Calculated properties

orthorhombic SnTe (tin(II) telluride) (space group Cmcm) by r2SCAN+rVV10 -> average volume per atom 31.7 Å3/atom; vs observed: SnTe (Fm-3m): volume 31.11 Å³/atom (diffraction)
zircon-type scandium orthophosphate by an independent-particle absorption spectrum (r2SCAN, shifted to HSE06's gap) -> calculated absorption onset offset E_onset − Eg 0.31 eV, birefringence (λ = 589 nm) 0.101, index of refraction n for 589 nm light 1.83